DFT results

Lu$_{5}$Ga$_{3}$ (P6$_{3}$/mcm, No. 193)
functional: r²SCAN+rVV10
formation energy: -0.56 eV atom⁻¹

HgCdTeS (I2$_{1}$2$_{1}$2$_{1}$, No. 24)
functional: r²SCAN+rVV10
total magnetic moment per atom: 0.00 μB per atom

Bi$_{2}$O$_{2}$(TeO$_{3}$) (Aem2, No. 39)
functional: r²SCAN
density: 7.75 g/cm3
energy relative to competing phases: -25 meV per atom
cohesive energy: 3.90 eV atom⁻¹
lab value: density = 7.78 g/cm³ (smirnite, specific gravity)

Y2SbSe (R-3m)
functional: r²SCAN
cell volume per atom: 26.9 Å3/atom

GdMnGe (P4/nmm, No. 129)
functional: r²SCAN
density: 7.69 g/cm3
energy relative to competing phases: -73 meV per atom
cohesive energy: 4.41 eV atom⁻¹
N(E$_{F}$): 0.35 per eV per atom

Y$_{2}$Ir$_{3}$Si$_{5}$ (Ibam, No. 72), (011) facet
functional: LDA
surface energy γ: 1.92 J/m²

olivine-type Mg$_{2}$GeSe$_{4}$
functional: a hybrid's calculation of manganese's light (HSE06 ΔSCF on r²SCAN+U's structure, scaled to measurement)
Mn²⁺ emission energy: 1.77 eV

Mn$_{2}$Sb$_{3}$O$_{6}$Br (P2/c, No. 13), (010) facet
functional: the study of adsorption in HSE06+D4 (starting from r²SCAN's structures)
energy of adsorption of CO from the D4-corrected HSE06 hybrid functional: -0.07 eV

Na7Ti16O32 (Pm)
functional: r²SCAN
density: 4.11 g/cm3
energy relative to competing phases: 5 meV per atom
cohesive energy: 6.21 eV atom⁻¹
N(E$_{F}$): 0.14 per eV per atom

SrCaCrNbO$_{6}$ (Pc, No. 7)
functional: r²SCAN
cell volume per atom: 11.9 Å3/atom

Ca$_{5}$Ti$_{2}$N$_{6}$ (C2/c, No. 15)
functional: HSE06
calculated smallest direct band-gap energy E$_{g}$,dir: 2.81 eV
density: 3.04 g/cm3
energy relative to competing phases: 65 meV per atom

post-perovskite aluminium oxide
functional: r²SCAN+rVV10
effective mass of electrons: 0.38 m0

perovskite calcium hafnate, (001) facet
functional: the study of adsorption in HSE06+D4 (starting from r²SCAN's structures)
E$_{ads}$(F) from HSE06+D4: 0.39 eV

Sr$_{5}$Ga$_{6}$O$_{14}$ (Cmc2$_{1}$, No. 36), (111) facet
functional: r²SCAN
surface energy γ: 0.97 J/m²

Ag$_{2}$HgGeSeS$_{3}$ (Cm, No. 8), (010) facet
functional: RPBE
remark: relaxed again to a volume 11% larger than its try's
DFT-RPBE adsorption energy E$_{ads}$ of H: 0.44 eV

Hf7Ru(P2O7)8 (P1)
functional: PBE0
remark: the magnetic order is undecided
max. atomic moment: 1.17 Bohr magnetons
saturation magnetization: 0.02 T

Bi12FeTa3O28 (P1), gap: HSE06, wavelength: 589, thickness: 500
functional: an independent-particle absorption spectrum (r²SCAN, shifted to HSE06's gap)
calculated absorption onset offset E$_{onset}$ − E$_{g}$: 0.16 eV
refractive index at a wavelength of 589 nm: 2.49
birefringence Δn at 589 nm: 0.051

barium hexafluorostannate (R$\bar{3}$, No. 148), potassium-for-barium substitution
functional: the study of a defect in DD-RSH-CAM (with r²SCAN's lattice and size correction)
donor level below the CBM (DD-RSH-CAM): 8.97 eV
E$_{A}$ − E$_{VBM}$ of the defect (DD-RSH-CAM): 3.69 eV
distance of the deepest charge transition level from the closer band edge, calculated with DD-RSH-CAM: 3.69 eV

ZrTe$_{4}$ (P2$_{1}$/m, No. 11)
functional: r²SCAN
K$_{0}$: 15 GPa

Sc$_{4}$V$_{23}$PdGe$_{24}$ (C2, No. 5)
functional: r²SCAN
formation energy: -0.45 eV atom⁻¹

Dy$_{5}$Hg$_{2}$Sn (I4/mcm, No. 140)
functional: r²SCAN
remark: 4f moments left out
total magnetic moment per atom: 0.00 μB per atom

Cu2ZnSnS4 (I-42m), interstitial H
functional: the study of a defect (r²SCAN, against HSE06's band edges)
E$_{form}$ (mid-gap Fermi level, growth conditions favoring the defect): 1.55 eV

Nd$_{3}$Ir (Pnma, No. 62), (011) facet
functional: r²SCAN
surface energy γ: 0.93 J/m²

Ba$_{3}$FeNb$_{2}$O$_{9}$ (P$\bar{3}$m1, No. 164)
functional: r²SCAN
density: 6.44 g/cm3
energy relative to competing phases: -6 meV per atom
cohesive energy: 6.27 eV atom⁻¹

Ta$_{5}$W$_{4}$ (I4/mmm, No. 139)
functional: r²SCAN, Reuss's bound at 300 K
r2SCAN Reuss-averaged bulk modulus at 300 K: 242.7 GPa

stillwellite-type lanthanum borogermanate (P3$_{1}$, No. 144)
functional: the study of doping limits (r²SCAN, against HSE06's band edges)
n-type pinning energy below the CBM: 1.91 eV
p-type dopability limit above the valence band edge: 1.38 eV

Ti$_{3}$GeO$_{8}$ (C222, No. 21)
functional: HSE06
calculated smallest direct band-gap energy E$_{g}$,dir: 3.97 eV

Ti3NiAl2N (Fd-3m), (111) surface
functional: RPBE
DFT-RPBE adsorption energy E$_{ads}$ of H: -1.051 eV

MnCoB$_{3}$ (Cmcm, No. 63), (151) facet
functional: r²SCAN
surface energy γ: 2.10 J/m²

CaInSb (Cmcm, No. 63)
functional: r²SCAN+rVV10
elongation of the equilibrium crystal shape: 1.05
ECS flatness: 1.27
surface area fraction of the dominant form on the equilibrium crystal shape: 35 %
⟨γ⟩_Wulff: 0.67 J/m²
formation energy of a 5-nanometer particle: -0.620 eV atom⁻¹
sphericity (Wulff construction): 0.90

Mg$_{4}$VO$_{5}$ (I4/m, No. 87), (001) facet
functional: r²SCAN
r2SCAN energy change on adsorption of H$_{2}$ without dissociation: -0.35 eV

alpha-Mg2V2O7 (P21/c)
functional: r²SCAN
depth of the electron polaron state below the conduction band minimum: 1.78 eV
self-trapping energy E$_{ST}$ for electrons: 0.86 eV
small electron polaron binding energy on a metal or metalloid site: 0.86 eV